Computed values

CrNbO4 [I-4m2, #119], biaxially strained by -0.5% in the (110) plane by GGA-PBEsol -> volume 11.8 Å³/atom
AgCu7O4 [P2/m, #10] by r²SCAN+rVV10 -> volume 13.3 Å³/atom
AlWN2 [Imm2, #44] by PET-OMat-S (machine-learned potential) -> volume 9.6 Å³/atom
NbV2C2Sn [Imm2, #44], pressure: 3 GPa by r²SCAN -> volume 15.3 Å³/atom
Cu2CdSnO4 [C2/m, #12], biaxially strained by +1.5% in the (001) plane by PBE+U+D3(BJ) -> volume 14.6 Å³/atom
CuNi3 [I4/mmm], at 6 GPa by PET-OMat-S (machine-learned potential) -> volume 10.7 Å³/atom
Ir2GaBi [P-6m2, #187] by PET-OMAD-S (machine-learned potential) -> volume 18.7 Å³/atom
NbWCN [P3m1, #156] by GGA-PBEsol -> volume 10.5 Å³/atom
Sc3SbTe6 [R3m] by DFT-LDA -> volume 28.7 Å³/atom
InBr [Cmcm], -2% uniaxial strain along [100] by DFT-LDA -> volume 28.3 Å³/atom; vs measured: unstrained InBr (Cmcm): volume = 32.67 Å³/atom (diffraction)
Zn2SSe [P63mc, #186] by PET-MAD-S 1.6 (machine-learned potential) -> volume 21.1 Å³/atom
LiRhO2 [Fd-3m, #227] by revPBE -> volume 10.1 Å³/atom
HfZr3Se8 [P-4m2, #115] by GGA-PBE -> volume 24.2 Å³/atom
Al6P5As [P3m1, #156] by PBE+D3 -> volume 21.0 Å³/atom
LaSb5O12 [R-3m, #166] by revPBE -> volume 15.5 Å³/atom; vs measured: volume = 13.96 Å³/atom (293 K, diffraction)
Nb2AsP [Imm2, #44] by PET-OMAD-S (machine-learned potential) -> volume 16.4 Å³/atom
EuPtIn [Pnma] by PBE+U -> volume 24.5 Å³/atom
Si5Ge3 [P-43m, #215], pressure: 1 GPa by r²SCAN -> volume 20.8 Å³/atom
YMoSi [P4/nmm, #129] by GGA-PBEsol -> volume 18.9 Å³/atom
orthorhombic tridymite (SiO2) [C2221, #20] by PET-MAD-S 1.6 (machine-learned potential) -> volume 14.8 Å³/atom; vs measured: volume = 15.08 Å³/atom (diffraction)
MoGeSi [I4mm, #107] by GGA-PBE -> volume 14.5 Å³/atom
CdAl2SnO6 [P-3m1, #164], biaxially strained by -1.5% in the (0001) plane by DFT-LDA -> volume 11.1 Å³/atom
AuAlCl4 [C2/m] by PBEsol+D3 -> volume 20.8 Å³/atom
ZrNbCN [P4/mmm] by GGA-PBEsol -> volume 11.4 Å³/atom